Simulation summary

MoKCsOF5 (#44) | hybrid DFT (HSE06) | enthalpy of formation: -2.76 eV atom⁻¹
InAgZr2 (#139), Pb replacing In, sublattice concentration 1/8 | hybrid DFT (HSE06) | D(E) averaged from about 0.4 eV below to about 0.4 eV above EF: 0.764 states/eV per atom
InGa7PSb7 (Cm), neutral Sb vacancy (site 3 of 7), 32-atom cell, from the pure elements | vdW-DF2 (remark: doubtful: it includes the strain energy of another functional's geometry) | formation energy E_f: 0.92 eV
Ni5Rh2Co4 (#1) | DFT (r2SCAN) | V/N: 11.3 Å³ per atom
Sc6Ru5Co (Immm), (001) surface, 6.7 Å film | HISS | workfunction: 4.33 eV
In2SrP2 (#166) | DFT (PBEsol) | lowest zone-center optical phonon frequency (negative if imaginary): 61.64 cm⁻¹
AuBaGe2(001) slab (#63), 11.2 Å thick | DFT (r2SCAN) | surface formation energy: 0.72 J/m^2
Ru3HfC (#221), F replacing C, sublattice concentration 1/8 | DFT (r2SCAN) | cell parameter a: 4.076 Å | average distance from the dopant site to its 6 nearest neighbors: 2.143 Å | relative variation of the volume per atom: 1.217 %
Bi2Sb4S4Te5, Ge replacing Bi (next to 2 S and 4 Te) in a sheet, sublattice concentration 1/4 | HISS (remark: doubtful) | total magnetic moment per cell: 1 Bohr magnetons
ZnKP(11-20) slab (#194), 10.1 Å thick | DFT (r2SCAN) | surface formation energy: 0.59 J/m^2
InAu2Mg3 (#26), neutral Au-site vacancy (next to 1 In and 8 Mg), 24-atom supercell | DFT (PBEsol) (remark: doubtful) | D(E) averaged from about 0.4 eV below to about 0.4 eV above EF: 0.310 states/eV per atom
AlB2-type YB2 (#191) | HISS | D(E) averaged from about 0.4 eV below to about 0.4 eV above EF: 0.224 states/eV per atom
AuBaSbTe3 (#11), neutral Sb-on-Te antisite (next to 3 Au, 2 Ba and 1 Sb), 24-atom supercell | hybrid DFT (HSE06) | calculated gap between the highest occupied and lowest unoccupied levels: 0.000 eV
Zn2CuSr2Sb3 (#194), Mg replacing Cu, sublattice concentration 1/6 | MACE-MPA-0 (machine-learned potential) | substitutional energy: 0.11 eV
SmSF(100) slab (#129), 3.9 Å thick | DFT (r2SCAN) | net magnetization: 1.67 μ_B/atom
Co3Zr2Si5 (#15) | DFT (r2SCAN) | D(E) averaged from about 0.4 eV below to about 0.4 eV above EF: 0.293 states/eV per atom | spin polarisation in the vicinity of the Fermi level: 1.11 % | largest on-site spin moment: 0.475 Bohr magnetons
RhIrLa2Mg4(010) slab (#38), 8.3 Å thick | DFT (r2SCAN) | mean distance to the closest neighbouring atom: 2.659 Å | z_max − z_min of the slab's atomic positions: 6.543 Å | min. internuclear distance: 2.376 Å
NbKO3 (#6), Zn replacing Nb, sublattice concentration 1/8 | hybrid DFT (HSE06) (remark: doubtful: the moment doesn't fit the electron count, so bands are partly filled on this k-mesh) | calculated largest Eg near the Fermi energy: 2.322 eV | calculated gap between the highest occupied and lowest unoccupied levels: 0.000 eV | total magnetic moment per cell: 2 Bohr magnetons | largest on-site spin moment: 0.362 Bohr magnetons
Ta3AsP2 (P-6m2), (11-20) surface, 6.6 Å film | DFT (PBEsol) | surface formation energy: 2.62 J/m^2
FeRaTeO6 (#149), neutral O-site vacancy, pure-element reservoirs, 27-atom supercell | DFT (r2SCAN) | formation energy E_f: 2.67 eV
ordered AlP0.75As0.125Sb0.125 (#38), neutral native Sb interstitial, pure-element reservoirs, 32-atom supercell | PET-OMat-S (machine-learned potential) (remark: doubtful: the cell, or its vacuum, may be too small for this result) | formation energy E_f: 3.75 eV
In3Hf2Mg(100) slab (#65), 6.2 Å thick | r2SCAN+SOC (remark: doubtful: it includes the strain energy of another functional's geometry) | surface formation energy: 1.49 J/m^2
ordered Sn0.0625Ge0.9375 (#38), neutral Ge-site vacancy (site 8 of 11), 32-atom supercell, Sn-rich conditions | DFT (LDA) (remark: doubtful) | formation energy E_f: 2.48 eV
Mn3Fe4 (I4mm) | DFT (PBEsol) (remark: doubtful) | lowest zone-center optical phonon frequency (negative if imaginary): 101.8 cm⁻¹
AlRu4Ta3 (#166) | DFT (r2SCAN) | calculated band-gap energy: 0.00 eV
Al5Ni2La(010) slab (#71), 10.5 Å thick | HSE12s+SOC | workfunction: 3.96 eV
ReAcMgO6 (#149) | HSEsol | calculated band-gap energy: 3.09 eV
GeP (#160), 2D sheet, thickness 1 layer | DFT (r2SCAN) | calculated direct band gap: 2.521 eV; vs expt.: bulk GeP (C2/m): band gap = 0.9 eV
YZnGa3 (I4mm), (100) surface, 10.4 Å film | DFT (PBEsol) | workfunction: 4.15 eV
MoLa2LiO6 (#14) | DFT (PBEsol) | largest on-site spin moment: 0.511 Bohr magnetons
PbCs2Cl6(10-10) slab (#164), 6.3 Å thick | DFT (PBEsol) | VBM depth below vacuum: 6.34 eV
Ag4PdMg5, (101)-oriented slab, ~13 Å thick ({510} of the parent cubic lattice) | DFT (PBEsol) | D(E) averaged from about 0.2 eV below to about 0.2 eV above EF: 0.325 states/eV per atom